First-principles data

At the PET-MAD-S 1.6 (machine-learned potential) level, Al<sub>3</sub>AsP<sub>2</sub> in Imm2 shows a volume of 21.3 Å³/atom.
At the PBEsol level, IrSi<sub>4</sub>Ti<sub>3</sub> in Pm (-0.5% biaxial strain in the (001) plane) shows a volume of 14.1 Å³/atom.
According to SCAN, tetragonal lead titanate has a volume of 12.6 Å³/atom. In the lab, it shows a volume of 12.67 Å³/atom (158 K, diffraction).
According to LDA, AgIn2 in I4/mmm (at 0.5 GPa) has a volume of 20.9 Å³/atom. Measurements on AgIn2 (I4/mcm) at ambient pressure find a volume of 22.17 Å³/atom (diffraction).
At the PBE+D3(BJ) level, MoSe<sub>4</sub>W in P-6m2 shows a volume of 20.1 Å³/atom.
At the MACE-MPA-0 (machine-learned potential) level, IrO<sub>8</sub>Ru<sub>3</sub> in P2/m shows a volume of 11.0 Å³/atom.
At the PBEsol level, zinc blende GeSi shows a volume of 21.5 Å³/atom.
According to SevenNet-l3i5 (machine-learned potential), CrAuO2 in R-3m (at 10 GPa) has a volume of 11.8 Å³/atom.
According to PBE, C<sub>6</sub>Si<sub>5</sub>Sn in R3 has a volume of 11.4 Å³/atom.
At the PBE level, AlAuO<sub>12</sub>Sb<sub>4</sub> in P2/m (-0.8% biaxial strain in the (010) plane) shows a volume of 12.3 Å³/atom.
At the PBE level, BaSnZr2O6 in Pmm2 (-3.6% biaxial strain in the (010) plane) shows a volume of 14.4 Å³/atom.
At the EAM (force field) level, CoNi<sub>2</sub>Pt in P4mm shows a volume of 11.7 Å³/atom.
According to PBEsol, AgMo in Cmmm has a volume of 15.7 Å³/atom.
At the PBE level, Ga2Ni3Nd in P-62m shows a volume of 15.7 Å³/atom.
At the SevenNet-l3i5 (machine-learned potential) level, HfMoN<sub>4</sub>Zr<sub>2</sub> in Pmm2 shows a volume of 11.7 Å³/atom.
According to SevenNet-0 (machine-learned potential), C<sub>5</sub>Ge<sub>6</sub>Si in Cm (at 8 GPa) (remark: doubtful: it relaxed to a cell whose proportions differ from the given one's by over 8%) has a volume of 12.5 Å³/atom.
At the r2SCAN level, Sc2BiAlO6 in P-6m2 shows a volume of 12.9 Å³/atom.
According to PBEsol, Hg<sub>2</sub>STe in P3m1 has a volume of 29.9 Å³/atom.
At the PBE+U level, BiO<sub>6</sub>Sr<sub>2</sub>V in I4mm shows a volume of 16.2 Å³/atom.
At the PBE level, Ga<sub>3</sub>GeNiY in I4mm shows a volume of 17.9 Å³/atom.
At the PBE level, Rb5CuSe3 in P-62m shows a volume of 41.4 Å³/atom.
At the PET-OMAD-S (machine-learned potential) level, Ga<sub>2</sub>In<sub>2</sub>PSb<sub>3</sub> in R3m (+1.5% uniaxial strain along [11-20]) shows a volume of 29.3 Å³/atom.
According to r2SCAN, Cu<sub>2</sub>Sc in I4/mmm (+1.6% biaxial strain in the (001) plane) has a volume of 15.1 Å³/atom.
At the PBE level, ClFNa<sub>2</sub> in R-3m shows a volume of 18.1 Å³/atom.